Computed values

At the DFT-r2SCAN level, cubic Rb2CdNpO6 (Fm-3m, #225) shows a mean Bader basin volume (Rb) of 22.1 Å³, a mean Bader basin volume (Cd) of 14.2 Å³, a mean Bader basin volume (Np) of 12.7 Å³ and a mean Bader basin volume (O) of 14.2 Å³.
According to DFT-r2SCAN, monoclinic Tl2HgF8 (C2/m, #12) has an electron mass (at 2° from [10−1]) of 0.34 m_e, an electron mass (along b) of 0.41 m_e and an electron mass (at 25° from the normal to the ab plane) of 0.48 m_e.
At the DFT-r2SCAN level, Ti2Zn (Cmcm) shows a volume of 16 Å³ per atom.
At the DFT-r2SCAN level, orthorhombic YHf2NiCu2Al3 (Amm2, #38) shows a unscreened plasma energy of free electrons of 3.24 eV, a least unscreened plasma energy over polarisations of 2.83 eV, a lowest plasmon of 15.43 eV, a sunlight absorbed by an opaque piece of 44 %, a daylight through a 10 nm film of 24 % and a width of hyperbolic range of 0.00 eV.
According to DFT-r2SCAN, tetragonal CrRhPt2 (I4/mmm, #139) has a unscreened plasma energy of free electrons of 5.01 eV, a least unscreened plasma energy over polarisations of 4.30 eV, a plasmonic quality −ε1/ε2 at 633 nm of 0.53, a sunlight absorbed by an opaque piece of 29 %, a daylight through a 10 nm film of 17 % and a width of hyperbolic range of 0.00 eV.
According to DFT-r2SCAN, alpha-quartz-type GaAsO4 has an elastic constant (C11) of 55.2 GPa, an elastic constant (C12) of 22.4 GPa, an elastic constant (C13) of 24.1 GPa, an elastic constant (C33) of 99.3 GPa, an elastic constant (C44) of 28.4 GPa and an elastic constant (C14) of -0.3 GPa. When it is measured, the C11 is 59.32 GPa (single crystal, Brillouin spectroscopy), the C12 is 21.1 GPa (single crystal, Brillouin spectroscopy), the C33 is 103.5 GPa (single crystal, Brillouin spectroscopy) and the C44 is 30.7 GPa (single crystal, Brillouin spectroscopy).
According to r2SCAN+U, monoclinic Ba3V4(PO4)6 (P21, #4) has a volume of 13 Å³ per atom.
At the DFT-r2SCAN level, Zn3Al2S6 (R3) shows an elastic constant (C11) of 90.2 GPa, an elastic constant (C12) of 34.2 GPa, an elastic constant (C13) of 28.6 GPa, an elastic constant (C33) of 124 GPa, an elastic constant (C44) of 27.4 GPa and an elastic constant (C14) of 0.0 GPa.
At the DFT-r2SCAN level, cubic NbMoMn4 (F-43m, #216) shows a nearest neighbours (Mn–Mn) of 2.47 Å, a nearest neighbours (Mo–Mn) of 2.90 Å and a nearest neighbours (Nb–Mn) of 2.90 Å.
According to r2SCAN+rVV10, cubic Bi2MnSe4 (Fd-3m, #227) has an electron density of states mass of 0.50 m_e, an effective density of conduction states at 300 K of 8.9e+18 per cm³, a distance to the next conduction band of its spin of 0.25 eV, a hole mass of 1.2 m_e, a hole density of states mass of 5.7 m_e and an effective density of valence states at 300 K of 3.4e+20 per cm³.
At the r2SCAN+rVV10 level, orthorhombic La2PdTe3 (Pnma, #62) shows a mean electron mass of 0.74 electron masses.
At the r2SCAN+rVV10 level, Fr2AgSbI6 (Fm-3m) shows an electron density of states mass of 0.51 m_e, an effective density of conduction states at 300 K of 9.3e+18 per cm³, a distance to the next conduction band of 2.35 eV, a hole mass of 0.32 m_e, a hole density of states mass of 0.94 m_e and an effective density of valence states at 300 K of 2.3e+19 per cm³.
According to DFT-r2SCAN, orthorhombic La2Pd3Cu (Pmm2, #25) has a nearest neighbours (Pd–Cu) of 2.47 Å, a nearest neighbours (Pd–Pd) of 2.67 Å and a nearest neighbours (La–Pd) of 3.12 Å.
According to r2SCAN shifted to the HSE06 gap, orthorhombic AgNb2F11 (Ibam, #72) has a refractive index at long wavelengths of 1.62, an electronic permittivity of 2.61, a refractive index at 589 nm of 1.64, a birefringence at long wavelengths of 0.072, a birefringence at 589 nm of 0.083 and a Abbe number of 32.
According to r2SCAN+U, tetragonal Sr3CoNbO7 (I41cd, #110) has an energy of formation of -2.8 eV per atom.
At the DFT-r2SCAN level, hexagonal Y3Mg3PtSi2 (P-62m, #189) (remark: metallic, and in good metals electrons carry most of the heat) shows an electronic thermal conductivity by Wiedemann Franz at 300 K of 16 W/(m K), a bulk over shear modulus of 1.44, a longitudinal sound speed of 5.53 km/s, a transverse sound speed of 3.32 km/s, a mean sound speed of 3.67 km/s, a Debye temperature of 394 K and a minimum lattice thermal conductivity of 0.88 W/(m K).
At the DFT-r2SCAN level, tetragonal HfTi2Nb (P4/mmm, #123) shows a plasma frequency of 3.60 eV, a rms Fermi velocity of 3.19 ×10⁵ m/s, a resistivity times mean free path of 13.1 ×10⁻¹⁶ Ω m², a lowest plasma frequency of 3.26 eV, a highest plasma frequency of 3.75 eV and a resistivity times mean free path along best axis of 11.7 ×10⁻¹⁶ Ω m².
At the r2SCAN+rVV10 level, C13H9ClFNO (Cc) shows an energy above hull of 274 meV/atom, a cohesive energy of 5.22 eV/atom and a density of 1.52 g/cm³.
According to r2SCAN+rVV10, NaGdBr4 (P-1) has a site moments (Gd) of 6.97 μB.
At the DFT-r2SCAN level, Rb2GaPu3O12 (C2/m) shows an effective density of valence states at 300 K of 7.9e+20 per cm³, a distance to the next valence band of its spin of 0.00 eV and a distance to the valence top of the other spin of 0.71 eV.
At the DFT-r2SCAN level, rhombohedral Y3Ni7Al2 (R-3m, #166) shows a plasma frequency of 3.52 eV, a rms Fermi velocity of 3.23 ×10⁵ m/s, a resistivity times mean free path of 13.7 ×10⁻¹⁶ Ω m², a lowest plasma frequency of 2.73 eV, a highest plasma frequency of 4.71 eV and a resistivity times mean free path along best axis of 8.26 ×10⁻¹⁶ Ω m².
At the DFT-r2SCAN level, trigonal Fr2NaMnH6 (P-3m1, #164) shows a mean electron mass of 1.60 electron masses.
At the DFT-r2SCAN level, rhombohedral Ba2Pt6ZnB (R-3m, #166) shows a states at the Fermi level of 0.37 per eV per atom.
According to DFT-r2SCAN, orthorhombic CaLaNi2Ga4 (Amm2, #38) has a permittivity at 633 nm (ε1) of -1.9 and a permittivity at 633 nm (ε2) of 15.